Simulation summary

With DD-r2SCANH, we obtain for BaAu2SiTe3Se in P1, no. 1 a calculated band gap Eg of 1.68 eV. With PBEsol, we obtain for CuAu-ordered GaAlAs2 in P-4m2, no. 115 (at 3 gigapascals) a unit-cell edge length a of 3.963 Å, a cell parameter along the c axis of 5.590 Å, a density of 4.663 g cm⁻³, an average nearest-neighbour interatomic distance of 2.425 Å, a smallest first-neighbour distance of arsenic of 2.425 Å and a maximum first-shell bond length around arsenic of 2.425 Å. Calculations on MgGeSe2 in P-3m1, no. 164 with PET-OMAD-S (machine-learned potential) (remark: doubtful) yield a lattice thermal conductivity at 300 K, averaged over x, y and z of 1.430 W/mK, a κL perpendicular to c at 300 K of 1.393 W/mK, a lattice contribution to the c-axis thermal conductivity at 300 K of 1.502 W/mK and an average lattice thermal conductivity of the isotopically pure crystal at 300 K of 1.437 W/mK. Calculations on HfSn2S6 in R-3, no. 148 (at 1.5 gigapascals) with r2SCAN+rVV10 yield a cell volume per atom of 22.0 Å3/atom. Calculations on Cu2PbSeTe2 in Cmc21, no. 36 with PET-OMat-S (machine-learned potential) yield a formation energy of -0.15 eV atom⁻¹. With optB88-vdW, we obtain for CrIr5 in Cmmm a N(E) within ~0.2 eV of EF of 0.786 states/eV per atom, a spin polarisation in the vicinity of the Fermi level of 21.45 % and a highest spin moment of any atom of 1.413 Bohr magnetons. With rVV10, we obtain for ZrAuCl6 in P-1, no. 2 a wavenumber of the lowest-lying optical phonon at the Brillouin zone centre (negative if imaginary) of 53.04 cm-1. Calculations on H2SeCl in P1, no. 1 (at 2 gigapascals) with HSE06+D3(BJ) yield a wavenumber of the lowest-lying optical phonon at the Brillouin zone centre (negative if imaginary) of 41.20 cm-1. With HSE06, we obtain for Sr2MnO3 in Immm, no. 71 a magnetic moment per atom of 0.62 μ_B/atom. With r2SCAN, we obtain for ReNbB2 in Amm2, no. 38 a wavenumber of the lowest-lying optical phonon at the Brillouin zone centre (negative if imaginary) of 180.7 cm-1. Calculations on Y2FeZnC in P4/mmm with optB86b-vdW yield a N(E) within ~0.2 eV of EF of 0.419 states/eV per atom. Calculations on Co4Si in I4/m, no. 87 (uniaxial strain ∥ [001]: -1.5%, transverse dimensions constant) with r2SCAN yield a N(E) within ~0.2 eV of EF of 0.776 states/eV per atom, a spin polarisation in the vicinity of the Fermi level of -56.18 %, a highest spin moment of any atom of 1.650 Bohr magnetons, an elastic strain energy of 2.147 meV/atom and a stress along the uniaxial loading direction (positive for tension) of -3.860 GPa. Calculations on TaTiWMo in P4mm, no. 99 with HSE06 yield a N(E) within ~0.2 eV of EF of 1.040 states/eV per atom and an average Fermi velocity of 5.444 10⁵ m/s. Calculations on HfZr2VN4 in P2/m, no. 10 with r2SCAN yield an average distance from the V site to its 6 nearest neighbors of 2.226 Å. With r2SCAN+rVV10, we obtain for Sr2Zn2In2Al3Ga in C2, no. 5 (constrained to the Sr2Zn2In2Cd3Ga lattice) a N(E) within ~0.2 eV of EF of 0.306 states/eV per atom. Calculations on 1T-HfS2 in P-3m1, no. 164 (uniaxial strain ε = -4.5% along [11-20]) with r2SCAN+D3(BJ) yield an elastic strain energy of 23.17 meV/atom and a stress along the uniaxial loading direction (positive for tension) of -7.569 GPa. Calculations on Ti2PtNiAl2 in P-6m2 with PET-OMat-S (machine-learned potential) (remark: without LO-TO splitting) yield a maximum zone-center phonon frequency (no LO-TO splitting) of 350 cm-1. Calculations on Sr2CdCu in R3m, no. 160 with rSCAN yield a calculated band gap Eg of 0.00 eV. Calculations on Mn2Al in I4/mcm, no. 140 with PBEsol (remark: not the ground state; doubtful) yield a formation energy of 0.18 eV atom⁻¹. With LDA, we obtain for Sn2Zn4SeTe5 in P3m1, no. 156 (remark: doubtful: it includes the strain energy of another functional's geometry) a formation energy of -0.21 eV atom⁻¹. Calculations on SrCdS2O8 in R-3, no. 148 (constrained to the SrMgS2O8 lattice) with r2SCAN (remark: without LO-TO splitting) yield a maximum zone-center phonon frequency (no LO-TO splitting) of 1189 cm-1. Calculations on CdSiN2 in I-42d, no. 122 (at 10 gigapascals) with r2SCAN yield a ΔV/V0 of -4.624 %. Calculations on 4H hexagonal Ag (-2% (0001) biaxial strain) with EAM (force field) (remark: without LO-TO splitting) yield a maximum zone-center phonon frequency (no LO-TO splitting) of 170 cm-1. Calculations on Sc3AlO in Pm-3m with LDA yield a N(E) within ~0.2 eV of EF of 0.657 states/eV per atom. Calculations on wurtzite BP in P63mc, no. 186 (uniaxial strain ε = -1.6% along [11-20]) with r2SCAN yield a cell volume per atom of 11.5 Å3/atom. Experiment gives unstrained BP (F-43m) a volume of 11.68 Å³/atom (diffraction). Calculations on V3B4 in Immm, no. 71 (uniaxial strain ε = +2% along [100]) with PET-OMat-S (machine-learned potential) (remark: without LO-TO splitting) yield a maximum zone-center phonon frequency (no LO-TO splitting) of 880 cm-1. Calculations on CdZn5S4Te2 in Cm, no. 8 with PBEsol yield an incompressibility of 63 GPa. With r2SCAN, we obtain for MgLu2GeO6 in R3, no. 146 (+1.2% (0001) biaxial strain) a cell volume per atom of 11.2 Å3/atom. Calculations on ScInN in R-3m, no. 166 with PBEsol yield a cell volume per atom of 18.8 Å3/atom. Calculations on Ba2Bi2O5 in P4/mmm with SCAN+rVV10 yield a formation energy of -2.03 eV atom⁻¹. Calculations on BaHfSbP in Cm, no. 8 with HSE06 yield a cell volume per atom of 28.2 Å3/atom. Calculations on Ag2ZnGeSe4 in I-4 with HSE06 yield a formation energy of -0.45 eV atom⁻¹.